HSE06@PBE run on SnZnO3 [C2/m], (100) surface plane, 12.6 Å thick film finished: calculated smallest direct gap = 2.308 eV [expt.: bulk SnZnO3 (R-3): optical gap 3.7 eV (at an unstated temperature, by optical absorption)]
r2SCAN run on SiGe [P63mc], (10-10) surface plane, 13.6-Å-thick slab passivated with hydrogen finished: distance between the film's outermost nuclei other than H = 12.49 Å, shortest distance between two atoms other than H = 2.352 Å
r2SCAN+D3(BJ) run on antifluorite Li2O finished: calculated widest gap near the Fermi level = 5.751 eV, calculated gap between filled and empty levels = 5.751 eV [expt.: band gap 8.0 eV (single crystal)]
r2SCAN run on Ru2GeSi [P21], (100) surface plane, 4.8 Å thick film finished: work function = 4.54 eV
MACE-MPA-0 (machine-learned potential) run on RuTiO4 [I41md], (110) surface plane, 4.6 Å thick film finished: surface energy = 0.91 J/m2
MACE-MPA-0 (machine-learned potential) run on PtIrSi2 [P21/m] finished: shear modulus (Hill average) = 91.20 GPa, Young's modulus (Hill average) = 238.7 GPa, Poisson's ratio (Hill average) = 0.309, longitudinal speed of sound in a polycrystal = 5.161 km/s, transverse speed of sound in a polycrystal = 2.714 km/s, elastic Debye temperature = 367.5 K
PBE+D3(BJ) run on Ga8Se7S [P1], point defect H_i^{0}, relative to the pure elements, supercell of 32 atoms finished: formation energy = 1.51 eV
WC run on AlAg [I41/amd], (001) surface plane, 10.5 Å thick film (remark: doubtful: it includes the strain energy of another functional's geometry) finished: surface energy = 1.14 J/m2
r2SCAN run on CrNaSe2 [R-3m], point defect Te_Se, 1 out of 14 finished: lattice constant a = 3.785 Å, lattice constant c = 20.43 Å, mean distance from the doped site to its 3 nearest neighbours = 2.713 Å, change in volume per atom = 1.936 %
rVV10 run on TiZr2Hf2N5 [R-3m], point defect B_N (next to 3 Hf and 3 Zr), doped with 20% boron finished: density of states within about 0.4 eV of the Fermi level = 0.409 states/eV per atom
PBE+D3(BJ) run on Al2PAs [R3m], (11-20) surface, 3.9 Å film finished: electron affinity = 3.49 eV
rVV10 run on Sn4Ge4Se7Te [Pm], point defect Te_Ge^{0} (site 2 of 4), supercell size: 32 atoms finished: calculated gap between filled and empty levels = 0.083 eV, calculated widest gap near the Fermi level = 0.368 eV
PBE run on TaNbCN [R3m], neutral B interstitial, 28-atom cell finished: density of states within about 0.4 eV of the Fermi level = 0.307 states/eV per atom
PBEsol run on Si5C [I-4m2], point defect B_C, 1 out of 5 finished: density of states within about 0.4 eV of the Fermi level = 0.147 states/eV per atom
PBEsol run on CuLaSi [P63/mmc], point defect Sn_Si, 1 out of 8 finished: lattice constant a = 4.239 Å, lattice constant c = 8.161 Å, mean distance from the doped site to its 3 nearest neighbours = 2.582 Å, change in volume per atom = 2.124 %
PBE run on Al2Ga2P3As [R3m], (11-20) surface plane, 9.8 Å thick film finished: mean distance to the nearest neighbour = 2.374 Å, distance between the film's outermost nuclei = 8.604 Å, shortest distance between two atoms = 2.334 Å